r²SCAN predicts that Bi2AuLu3Tm3 [P-62m] has a density of 11.29 g/cm³ and a states at Fermi level of 0.829 per eV per atom. r²SCAN predicts that ReMg2H6 [Fm-3m] has a density of 5.18 g/cm³, an energy above competing phases of 104 meV/atom, a cohesive energy of 2.93 eV/atom and a states at Fermi level of 0.26 per eV per atom. r2SCAN+U gives CrAlLi2O4 [C2/m] a largest atomic moment of 2.41 μB, a magnetisation of 0.00 T and a lead of parallel spins over the best other order of -40 meV per magnetic atom. r²SCAN predicts that ThMnN2 [P3_121] has a volume of 14.3 Å³/atom. When Fe2O3 (R-3c) is measured, the density is 5.25 g/cm³ (288 to 293 K). r2SCAN+U predicts that alpha-Fe2O3 [R-3c] has a density of 5.23 g/cm³ and an energy above competing phases of -110 meV/atom. Experimentally, BaHfB2O6 (R3c) has a volume of 13.00 Å³/atom (295 K, diffraction). PBE gives BaHfB2O6 [R-3] a volume of 13.4 Å³/atom. r²SCAN predicts that Co2Sr7O10 [Immm] has a magnetic moment of 0.00 μB/atom. r²SCAN gives CuZr5P3 [P6_3/mcm] a formation energy of -1.05 eV/atom. r²SCAN predicts that ZnLu2BaO5 [Imm2] has a magnetic moment of 0.00 μB/atom. r2SCAN+rVV10 predicts that La2ThSnS6 [P21/m] has a formation energy of -1.99 eV/atom. r²SCAN predicts that V2Nb [Fd-3m] has a theoretical band gap of 0.00 eV. r²SCAN predicts that AuZr5Sb3 [P6_3/mcm] has a formation energy of -0.83 eV/atom.